Computed values

MoMn3Te8 (R-3m) by HSE06 hybrid DFT -> largest spin moment on one atom 3.877 μB
Pu2O2Te (P-3m1) by DFT (PBEsol) -> largest spin moment on one atom 4.231 μB
Mn3FePb2F12 (C2) by SCAN+rVV10 -> largest spin moment on one atom 4.599 μB
Mn2Ge4SeTe5 (C2/m) by HSE06 hybrid DFT (remark: not the ground state) -> largest spin moment on one atom 4.471 μB
GdTiO3 (P6_3/mmc) by HSE06 hybrid DFT -> largest spin moment on one atom 6.835 μB
HfTiVS6 (P3m1) by rev-vdW-DF2 -> largest spin moment on one atom 1.064 μB
Sr2LuFeO6 (Fm-3m) by PBEsol+U -> largest spin moment on one atom 2.705 μB
VBr2I (Ama2), 90° spin spiral by rev-vdW-DF2 -> largest spin moment on one atom 1.772 μB, energy relative to the parallel start 15.37 meV per V atom
Cs2NpCl6 (Fm-3m) by MS-PBEl -> largest spin moment on one atom 3.046 μB
Pb2FeTaO6 (P4/mmm), (110) plane strained biaxially by -3.6% by HSE06 hybrid DFT (remark: not the ground state) -> largest spin moment on one atom 4.250 μB; vs experimental value: unstrained Pb2FeTaO6 (alloy, R3m): ordered moment = 3.08 μB (for Fe, 10 K, neutron powder diffraction)
GdCuOSe (P4/nmm) by WC -> largest spin moment on one atom 6.871 μB
MgV5O12 (C2), under uniaxial strain of +2% in the [100] direction by r2SCAN+rVV10 -> largest spin moment on one atom 2.039 μB